Calculated properties

Q: What does r²SCAN give for Ti4Ga3 (space group Cmmm)?
A: The volume is 15.6 Å³ per atom.

Task: estimate the OFR2 result for Co6NiCu3 (space group P3m1).
Answer: density of states within about 0.4 eV of the Fermi level 0.849 states/eV per atom, spin polarisation near the Fermi level -61.36 % and largest spin moment on one atom 1.722 μB

Task: estimate the PET-OMat-S (machine-learned potential) result for the (100) facet of RhCo2 (space group P4/nmm) (5.2 Å slab).
Answer: surface energy 2.33 J/m²

Q: What does MGGAC give for a (11-20)-oriented film of Y2C (film thickness ~7 Å)?
A: The theoretical band gap is 0.00 eV.

Task: estimate the PBEsol+D3(BJ) result for the (010) facet of Bi5Sb7 (space group Cm) (19.9 Å slab) (remark: doubtful: it includes the strain energy of another functional's geometry).
Answer: surface energy 0.83 J/m²

Task: estimate the GGA-PBEsol result for an arsenic dopant on a selenium site (AsSe) (3-fold site) in Bi2Se3O10 (space group C2/c) (on 1 of 6 sublattice sites).
Answer: theoretical widest gap near the Fermi level 2.251 eV and theoretical gap between filled and empty levels 0.556 eV

Task: estimate the r²SCAN result for an antimony dopant on a tin site (SbSn) (next to 3 Ni and 3 Pd) in PdAuNiSn2 (space group P3m1) (on 1 of 12 sublattice sites).
Answer: density of states within about 0.4 eV of the Fermi level 0.363 states/eV per atom

Task: estimate the HSE06 result for the (001) facet of FeAl (space group Imma) (12.3 Å slab).
Answer: theoretical band gap 0.00 eV
In experiments on bulk FeAl (Pm-3m), the band gap is 0 eV (metallic, no gap).

Task: estimate the r²SCAN result for the (110) facet of Ti2Ni (space group Cmcm) (8.5 Å slab).
Answer: work function 3.90 eV

Q: What does HSEsol give for a scandium dopant on an iron site (ScFe) (site 1 of 2) in Fe3O4 (space group Amm2) (on 1 of 18 sublattice sites)?
A: The net spin moment of the cell is 5 μB and the largest spin moment on one atom is 4.088 μB.

Q: What does r²SCAN give for Fe2Ir4Pt3 (space group C2/m) (remark: not the ground state)?
A: The density of states within about 0.4 eV of the Fermi level is 0.879 states/eV per atom, the spin polarisation near the Fermi level is 1.23 % and the largest spin moment on one atom is 3.389 μB.

Q: What does PET-OMAD-S (machine-learned potential) give for a cadmium dopant on an aluminum site (CdAl) (3-fold site) in YAl3C3 (space group P63/mmc) (on 1 of 24 sublattice sites)?
A: The substitution energy is 3.58 eV.

Task: estimate the HSE06 result for a neutral Ga-on-Au antisite in LaAu4Ga3 (space group P4/mmm) (32-atom cell, from the pure elements) (remark: doubtful: it includes the strain energy of another functional's geometry).
Answer: defect formation energy 0.03 eV

Task: estimate the revTPSS result for the (11-20) facet of AgF2H (space group R-3m) (5.5 Å slab).
Answer: electron affinity 3.55 eV

Q: What does GGA-PBEsol give for the (11-20) facet of CoCu2 (space group P-6m2) (6.2 Å slab)?
A: The density of states within about 0.2 eV of the Fermi level is 0.872 states/eV per atom, the spin polarisation near the Fermi level is -57.82 % and the largest spin moment on one atom is 1.834 μB.

Task: estimate the GW (G₀W₀@r2SCAN) result for wurtzite CdSe.
Answer: theoretical widest gap near the Fermi level 1.317 eV and theoretical gap between filled and empty levels 1.317 eV
When CdSe (P63mc) is measured, the band gap is 1.7 eV (300 K).

Q: What does HSE06 give for a mercury dopant on a copper site (HgCu) (site 1 of 2) in enargite-type Cu3PS4 (on 1 of 12 sublattice sites)?
A: The theoretical widest gap near the Fermi level is 1.222 eV and the theoretical gap between filled and empty levels is 0.000 eV.

Q: What does r²SCAN give for ordered YSc3Sb0.5As3.5 (space group Imm2)?
A: The mean distance from As to its 6 nearest neighbours is 2.805 Å.

Task: estimate the HSE06 result for the (11-20) surface of YAlCO (space group R-3m) (8.6 Å film).
Answer: mean distance to the nearest neighbour 1.981 Å, distance between the film's outermost nuclei 6.933 Å and shortest distance between two atoms 1.738 Å

Q: What does LDA give for a palladium dopant on a rhodium site (PdRh) in RhPtGe (space group F-43m) (on 1 of 8 sublattice sites)?
A: The density of states within about 0.4 eV of the Fermi level is 0.324 states/eV per atom.

Task: estimate the optPBE-vdW result for the (001) facet of HfTiGe (space group I4/mmm) (7.4 Å slab).
Answer: density of states within about 0.2 eV of the Fermi level 1.104 states/eV per atom

Q: What does LDA give for Ag3Cd2BiO6 (space group C2/m) (remark: doubtful: the average over energy may be far from the value at the Fermi level itself, and can even change the other way)?
A: The density of states within about 0.4 eV of the Fermi level is 0.258 states/eV per atom.

Task: estimate the r²SCAN result for CoRh3Pt2Al8 (space group Cm).
Answer: density 7.986 g/cm³, mean distance to the nearest neighbour 2.480 Å, lattice constant a 13.65 Å, lattice constant b 4.165 Å, lattice constant c 7.235 Å and β of the conventional cell 100.1 °

Q: What does HISS give for a hafnium dopant on a vanadium site (Hf_V) in VCl2I (space group Amm2) (on 1 of 8 sublattice sites)?
A: The net spin moment of the cell is 15 μB and the largest spin moment on one atom is 2.444 μB.

Task: estimate the BEEF-vdW result for a nickel dopant on a palladium site (NiPd) (site 2 of 4) in PtPd9Bi2 (space group P4/mmm) (on 1 of 18 sublattice sites).
Answer: density of states within about 0.4 eV of the Fermi level 1.026 states/eV per atom

Task: estimate the HSE06 result for the neutral copper vacancy (VCu) (4-fold site) in Sr2Cu6As5 (space group I4/mmm) (supercell of 26 atoms).
Answer: density of states within about 0.4 eV of the Fermi level 0.210 states/eV per atom

Task: estimate the GGA-PBEsol result for the (001) surface of Cr2TeO6 (space group P42/mnm) (9.1 Å film).
Answer: largest spin moment on one atom 2.468 μB

Q: What does GGA-PBEsol give for the neutral lead vacancy (VPb) in a sheet of BaPbI (supercell of 24 atoms)?
A: The theoretical gap between filled and empty levels is 0.000 eV.

Q: What does HSE12s give for a nanosheet of RhTeBr (space group P21/m) (2-layer)?
A: The theoretical smallest direct gap is 1.649 eV.

Q: What does GGA-PBEsol give for the neutral titanium vacancy (VTi) in Ti3Nb3Ge2Si (space group P31m) (27-atom cell, μi = μi(pure element))?
A: The defect formation energy is 1.83 eV.

Q: What does GGA-PBEsol give for the (101) facet of RuCuAl4 (space group P4/mmm) (10.0 Å slab)?
A: The work function is 4.32 eV.

Q: What does r²SCAN give for a cadmium dopant on a silver site (CdAg) (site 2 of 3) in Pt3Ag5 (space group P4/mmm) (on 1 of 20 sublattice sites)?
A: The substitution energy is -0.57 eV.